As2In3Sb (I-4m2) by DFT-PBEsol -> bulk modulus 51 GPa
Cu2Se (Pn-3m), under 3 GPa pressure by DFT-PBEsol -> mean electron mass 0.24 electron masses
MnPd2 (Pnma), -1% biaxial strain in the (001) plane by DFT-PBEsol -> lattice constant a 5.344 Å, lattice constant b 3.890 Å, lattice constant c 8.107 Å, density 10.55 g/cm³, mean distance to the nearest neighbour 2.646 Å, shortest distance from Mn to its first shell of neighbours 2.636 Å
Ge4SSe3 (Pm), (001) in-plane biaxial strain of -2% by PBE0 -> calculated band gap 1.56 eV [experiment: GeS0.25Se0.75 (alloy, Pnma): band gap = 1.27 eV (nanostructure, diffuse reflectance)]
Co3GaNbTa (P-6m2) by DFT (LDA) (remark: doubtful: it includes the strain energy of another functional's geometry) -> energy of formation -0.29 eV per atom
VW3 (Cmmm), (010) in-plane biaxial strain of +0.8% by DFT-r2SCAN -> density of states within about 0.2 eV of the Fermi level 0.475 states/eV per atom, mean Fermi velocity 5.892 10⁵ m/s, energy relative to the unstrained cell 2.690 meV/atom, mean in-plane stress, positive in tension 3.429 GPa
Ga2N3Sc (P3m1) by DFT-r2SCAN -> energy of formation -0.98 eV per atom
TiReS4 (P-3m1) by PBE+D3(BJ) -> volume 17.7 Å³ per atom